compound	symmetry	case	experimental value	theory	remark	result
Ag2InBSe4	I-4, no. 82	-	-	r2SCAN, averaged at 300 K, over all directions	-	⟨mh*⟩ 0.84 m0
MgZr2Cu	P4mm	(001) surface	-	PET-MAD, on structures that it relaxed and DFT didn't	on the Cu side of (001), next to Cu	dissociative adsorption barrier of gas-phase H2 (MLIP, on MLIP-relaxed structures) 0.25 eV; ΔE‡(H2* dissociation, MLIP//MLIP) 0.31 eV; ETS for H2 dissociation (relaxed and evaluated with an ML potential) 0.25 eV
Zr5Sb3S(0001) slab	P63/mcm, no. 193	-	-	r2SCAN+rVV10	-	workfunction 3.44 eV
2H-tungsten disulphide	P63/mmc, no. 194	-	density 7.5 g/cm³ (C7)	r2SCAN+D4	-	theoretical density 7.53 g/cc; energy above the convex hull of competing phases -921 meV/atom
MgMnGe	P4/nmm, no. 129	-	-	DFT-r2SCAN	-	mean E_vac for a set of vacancies 1.48 eV
Ga5As3Te3	Cm, no. 8	neutral Ga vacancy defect	-	r2SCAN+rVV10	-	vacancy-induced Δμ_tot 0.00 μ_B
KBaTa2O6(100) slab	Fm-3m, no. 225	-	-	r2SCAN+rVV10	-	surface energy γ 1.39 J/m²
double perovskite Ba2NiMoO6	-	-	-	r2SCAN+U	-	ΔG_OH* 0.72 eV; oxygen evolution overpotential η 1.03 V; reaction Gibbs energy ΔG of the OH-to-O step 2.26 eV
TiGeO4	Cmmm, no. 65	-	-	r2SCAN+rVV10	-	theoretical density 5.19 g/cc; energy above the convex hull of competing phases 12 meV/atom; atomisation energy per atom 6.00 eV atom⁻¹
Ca4ZnO5	I4	-	-	an estimate of Ce³⁺'s light (PBEsol ΔSCF and a learned potential's force constants)	-	predicted Stokes shift ΔS of the Ce³⁺ activator 0.31 eV; predicted full width at half maximum of each of the two Ce³⁺ emission sub-bands at 300 K 234 meV
ZrFe10Si2	Immm, no. 71	-	-	DFT-r2SCAN	-	volume per atom 12.4 Å^3/atom
Pr3TmO6	R-3, no. 148	-	-	the free ion's multiplets	-	free-ion μ_eff of the f ion at 300 K 7.6 μ_B
HfTa2C2	Immm, no. 71	interstitial F	-	DFT-r2SCAN	-	binding energy of a single interstitial F atom 2.78 eV; change in cell volume induced by one extra fluorine atom 4.4 Å^3; change in the cell's net magnetic moment due to a single fluorine interstitial 0.00 μ_B
K8Li8Pb7TiF48	P312, no. 149	-	-	PBE0	-	theoretical density 3.87 g/cc; energy above the convex hull of competing phases 1 meV/atom
SrGa2B2O7	Cmcm	-	-	DFT-HSE06	-	computed minimum vertical gap between the valence and conduction bands 6.11 eV; bandgap calculated with spin–orbit coupling (SOC) 6.02 eV
Ti3SnO8	P2, no. 3	-	-	HSE06 with spin-orbit coupling where it matters, over all directions	-	effective mass of electrons 1.46 m0
ThFe3Al2	P6/mmm	-	-	DFT-r2SCAN	-	rms Fermi velocity 2.87 10⁵ m/s; ωp (E ∥ a) 2.71 eV; unscreened plasma frequency along b 2.71 eV; c-axis plasma frequency 3.59 eV
La3Al5O12 garnet	-	interstitial O	-	the study of a defect (r2SCAN, against HSE06's band edges)	-	formation energy of the defect with the Fermi level at mid-gap, under growth conditions that favour it 2.85 eV; interstitial E_f at EF = Eg/2 (elemental chemical potential) 1.75 eV
SrAu2Ga	Pnma, no. 62	-	-	DFT-r2SCAN	-	volume per atom 22.1 Å^3/atom
TiV2	I4/mmm	(001) surface	-	BEEF-vdW, on RPBE's structures	-	adsorption energy ΔE_ads of CO calculated with the BEEF-vdW functional -3.38 eV
MgV4O10	P-1, no. 2	neutral vanadium vacancy defect, V-rich	-	r2SCAN+U	-	E_form 6.36 eV
alpha-BaZn2As2	Pnma	(001) surface	-	DFT-r2SCAN	-	r2SCAN molecular adsorption energy of H2O -0.82 eV
Mo2Zn9Ga3	P-3m1, no. 164	-	-	DFT-r2SCAN	-	mean E_vac for a set of vacancies 1.11 eV
Cs7BaPd4I24	Fmm2, no. 42	-	-	HSEsol	-	theoretical density 5.26 g/cc; energy above the convex hull of competing phases 29 meV/atom
Ru2SiB2(103) slab	I4/mmm, no. 139	-	-	DFT-r2SCAN	-	workfunction 4.62 eV
TiW7(100) slab	P4/mmm, no. 123	-	-	the study of adsorption in HSE06 (starting from r2SCAN's structures)	-	CO adsorption energy (HSE06) -2.992 eV
Bi(N3)3	P-1	-	-	DFT-HSE06	-	computed band gap Eg 3.08 eV
Ruddlesden–Popper Na2La2Ti3O10	-	-	volume 12.36 Å³/atom (diffraction)	DFT-r2SCAN	-	volume per atom 12.4 Å^3/atom
Y6MoO12	R-3, no. 148	Ca on the Y site	-	r2SCAN, against HSE06's band edges	-	defect acceptor level above the valence band edge 1.06 eV; depth of the deepest CTL from the closest band edge 1.06 eV
lithium fluoride	Fm-3m, no. 225	no spin	LiF (cubic, Fm-3m): formation enthalpy -3.172 eV/atom (298 K)	DFT-r2SCAN	-	formation energy from the elements -3.17 eV atom⁻¹
La2SbN	P21/m, no. 11	-	-	DFT-r2SCAN	-	computed minimum vertical gap between the valence and conduction bands 0.19 eV
Y6Ga2O	P21/c, no. 14	-	-	DFT-r2SCAN	-	bulk modulus K 64 GPa